According to MS2, TbMnO3 (Pnma) (remark: 4f moments left out) has a spin magnetic moment of Mn of 3.04 Bohr magnetons. Experiment gives it an ordered moment of 3.95 μB (for Mn, the largest moment in an elliptical cycloid, at 12 K, by neutron diffraction, on a powder). According to vdW-DF3-opt2, orthopyroxene manganese metagermanate has a spin magnetic moment of Mn of 4.01 Bohr magnetons. Experimentally, it has an ordered moment of 4.37 μB (orthorhombic, for Mn, 1.1 K, Mn I site). At the r2SCAN+D4 level, blythite (Mn₅Si₃O₁₂) shows a spin magnetic moment of Mn of 4.36 Bohr magnetons. At the BEEF-vdW level, Ru2MnGe (Fm-3m) shows a spin magnetic moment of Mn of 3.13 Bohr magnetons. When it is measured, the ordered moment is 3.8 μB (for Mn, neutron diffraction). At the B3LYP level, manganese bismuth telluride (Bi₂MnTe₄) (R3̄m, No. 166) (remark: it relaxed far from the starting structure) shows a spin magnetic moment of Mn of 4.57 Bohr magnetons. In the lab, it shows an ordered moment of 4.04 μB (for Mn, 10 K, neutron powder diffraction). At the PBEsol level, manganese distannide (MnSn₂) (I4/mcm, No. 140) shows a spin magnetic moment of Mn of 2.21 Bohr magnetons. Experimentally, it has an ordered moment of 2.3 μB (tetragonal, for Mn, neutron diffraction). According to PBE0, manganese tetraboride (MnB₄) (P2₁/c, No. 14) has a spin magnetic moment of Mn of 0.85 Bohr magnetons. According to rVV10, MnIrSn (F-43m) has a spin magnetic moment of Mn of 3.46 Bohr magnetons. According to r2SCAN0, manganese aluminate spinel has a spin magnetic moment of Mn of 4.04 Bohr magnetons. As measured, it has an ordered moment of 3.58 μB (spinel, for Mn, 4.2 K, tetrahedral site, inversion 0.042, not corrected for inversion, neutron diffraction). According to PBE+U, Mn₄Nb₂O₉ (P3̄c1, No. 165) has a spin magnetic moment of Mn of 4.22 Bohr magnetons. In experiments on it, the ordered moment is 5 μB (ordered corundum, for Mn). According to PBEsol, TaMn₂ (P6₃/mmc, No. 194) has a spin magnetic moment of Mn of 0.62 Bohr magnetons. According to HSE06, K2Mn(SO4)2·2H2O (P-1) has a spin magnetic moment of Mn of 4.30 Bohr magnetons. At the LDA level, Heusler Cu₂MnIn shows a spin magnetic moment of Mn of 3.30 Bohr magnetons. According to r2SCAN+rVV10, pyrite-type MnTe2 (Pa-3) has a spin magnetic moment of Mn of 4.36 Bohr magnetons. When MnTe2 (Pa-3) is measured, the ordered moment is 5 μB (pyrite, for Mn). At the revPBE+D3 level, Heusler Mn2VAl (Fm-3m) shows a spin magnetic moment of Mn of 1.33 Bohr magnetons and a spin magnetic moment of V of 0.68 Bohr magnetons. In the lab, Mn2VAl (Fm-3m) shows an ordered moment of 1.5 μB (L21, for Mn, 298 K, neutron powder diffraction) and an ordered moment of 0.9 μB (for V, by neutron diffraction). At the optB88-vdW level, manganese germanium diphosphide chalcopyrite shows a spin magnetic moment of Mn of 3.41 Bohr magnetons.